First-principles data

calcite-type manganous carbonate by r2SCAN+U → cell volume per atom 10.3 Å³/atom [lab value: volume 10.32 Å³/atom (diffraction)]
skutterudite cobalt triarsenide by DFT-PBEsol → cell volume per atom 16.9 Å³/atom [lab value: volume 17.26 Å³/atom (diffraction)]
aluminium antimonide in F-43m by DFT (LDA) → cell volume per atom 28.5 Å³/atom [lab value: volume 28.86 Å³/atom (diffraction)]
aurous iodide in P42/ncm by DFT-PBE → cell volume per atom 39.1 Å³/atom [lab value: volume 32.48 Å³/atom (diffraction)]
PrAs in Fm-3m by r2SCAN0 → cell volume per atom 28.2 Å³/atom [lab value: volume 26.96 Å³/atom (diffraction)]
B2Bi4O9 in P21/c by HSEsol → cell volume per atom 13.3 Å³/atom [lab value: volume 13.55 Å³/atom (diffraction)]
rock-salt HfN in Fm-3m by AM05 → cell volume per atom 11.4 Å³/atom [lab value: volume 11.53 Å³/atom (diffraction)]
wurtzite ZnS in P63mc by DFT (r2SCAN) → cell volume per atom 19.6 Å³/atom [lab value: volume 19.81 Å³/atom (diffraction)]
tetraboron carbide in Cm by optB88-vdW → cell volume per atom 7.3 Å³/atom
A-type Pr2O3 in P-3m1 by r2SCAN+D3 → cell volume per atom 15.8 Å³/atom [lab value: Pr2O3 (P321): volume 15.40 Å³/atom (diffraction)]
In2Na2S6Si in Cc by r2SCAN+D4 → cell volume per atom 24.8 Å³/atom [lab value: volume 24.43 Å³/atom (293 K, diffraction)]
tetragonal dimanganese antimonide in P4/nmm by r2SCAN+D4 → cell volume per atom 18.4 Å³/atom [lab value: volume 18.17 Å³/atom (diffraction)]
tetragonal TlInSe2 in I4/mcm by DFT (r2SCAN) → cell volume per atom 28.8 Å³/atom [lab value: volume 27.77 Å³/atom (diffraction)]
B1 yttrium(III) nitride by DFT (r2SCAN) → cell volume per atom 14.7 Å³/atom [lab value: volume 14.50 Å³/atom (diffraction)]
BiGeRbS4 in P21/c by PBE+D3 → cell volume per atom 26.7 Å³/atom [lab value: volume 27.41 Å³/atom (153 K, diffraction)]
diantimony pentoxide in C2/c by r2SCAN0 → cell volume per atom 11.2 Å³/atom [lab value: volume 11.37 Å³/atom (diffraction)]
Cu2MnIn in Fm-3m by LAK → cell volume per atom 15.7 Å³/atom [lab value: volume 15.02 Å³/atom (diffraction)]
Cl3HgTl in Pnma by r2SCAN0 → cell volume per atom 28.8 Å³/atom
Gd2CuO4 in I4/mmm by r2SCAN+D4 → cell volume per atom 12.7 Å³/atom [lab value: volume 12.75 Å³/atom (diffraction)]
orthorhombic GeS in Pnma by hybrid DFT (HSE06) → cell volume per atom 21.8 Å³/atom [lab value: volume 20.54 Å³/atom (diffraction)]
trinickel tellurate in R3 by PBE+D3 (remark: D3 may have made this false) → cell volume per atom 10.5 Å³/atom [lab value: volume 10.34 Å³/atom (diffraction)]
triniobium octabromide in R-3m by B3LYP (remark: it relaxed far from the starting structure) → cell volume per atom 44.1 Å³/atom [lab value: volume 25.64 Å³/atom (diffraction)]
1T-TiS2 in P-3m1 by DFT-PBE → cell volume per atom 22.2 Å³/atom [lab value: volume 19.14 Å³/atom (diffraction)]
chromium dichloride in Pnnm by DFT-PBEsol → cell volume per atom 21.5 Å³/atom [lab value: volume 22.88 Å³/atom (diffraction)]